DFT results

formula	symmetry	system	theory	result	expt.
La2NiSi	#160	-	r²SCAN	V/N 22.9 A^3/atom	-
GaAl2N3	P4/nmm	-2.4% biaxial strain in the (110) plane	PET-OMat-S+D3(BJ) (machine-learned potential)	strain energy 15.22 meV/atom; mean in-plane stress σ_∥ (positive = tensile) -12.49 GPa	-
Be2Mg2Se3Te	R3m	+2% uniaxial strain along [1-100], other dimensions held	r²SCAN	lowest optical-branch frequency at the BZ center (negative for an imaginary mode) 31.02 1/cm; ε_∞ (isotropic average) 5.212; directionally averaged long-wavelength refractive index 2.283	-
CaMg2P2	#164	-	LDA	hole effective mass (harmonic mean over directions) 0.334 mₑ	-
zinc telluride	-	uniaxially strained by -1.6% along [111]	DD-r2SCANH	calculated lowest direct bandgap 2.450 eV	unstrained ZnTe (cubic, F-43m): band gap 2.2 eV (298 K)
CsK2BiF6	#146	under an applied pressure of 1.5 GPa	CAM-B3LYP	calculated lowest direct bandgap 9.213 eV	-
FeIn	#65	-	r²SCAN	density of states N(E) averaged over approximately E_F ± 0.4 eV 0.568 states/eV per atom; near-E_F spin polarization -40.39 %; largest local spin magnetic moment μ_spin 2.670 μB	-
Fr3Cs3H2Br4	C2/m	-	r²SCAN	lowest optical-branch frequency at the BZ center (negative for an imaginary mode) 20.87 1/cm; ε_∞ (isotropic average) 2.623; directionally averaged long-wavelength refractive index 1.620	-
Hf3CN2	#189	at the lattice parameters of Nb3CN2	WC	density of states N(E) averaged over approximately E_F ± 0.2 eV 0.616 states/eV per atom	-
CeCoGe3	Fmm2	-	r2SCAN+rVV10	calculated energy band gap 0.00 eV	CeCoGe3 (I4mm): band gap 0 eV (a metal, no gap)
Mg5CdPt4Au2	I4/mmm	-	HSEsol	density of states N(E) averaged over approximately E_F ± 0.4 eV 0.206 states/eV per atom	-
Si5C4Ge	I-4m2	-	PBEsol	lowest optical-branch frequency at the BZ center (negative for an imaginary mode) 100.9 1/cm	-